Al3AsS3 (Cm) | r2SCAN meta-GGA | calculated minimum direct band gap 1.856 eV
rhombohedral GaZnAsS (R3m, rhombohedral), -0.8% biaxial strain in the (0001) plane | optB88-vdW | calculated minimum direct band gap 0.783 eV
LaLuAl2O6 (Imm2) | DFT-LDA | calculated minimum direct band gap 4.323 eV
tetragonal GaAgKBO₄ (I4̄, tetragonal) | DFT (PBEsol) | calculated minimum direct band gap 2.115 eV
cubic RuScNaH₆ (F4̄3m, cubic), on the lattice of NaLaRuH6 | HSE06 hybrid DFT | calculated minimum direct band gap 3.430 eV
perovskite InBiO₃ (Pna2₁, orthorhombic), -0.8% uniaxial strain along [010] | HSE06 hybrid DFT | calculated minimum direct band gap 4.284 eV
ZnTlGaSe2Te2 (C2), on the lattice of ZnInGaSe2Te2 | HSE06 hybrid DFT | calculated minimum direct band gap 1.063 eV | orientationally averaged effective hole mass (harmonic average) 0.212 m₀
C10H8 (P21/c), at 0.5 GPa | HSE06+D3 | calculated minimum direct band gap 4.049 eV [expt.: C10H8 (P21/c) at ambient pressure: optical gap = 3.9 eV (lowest singlet exciton)]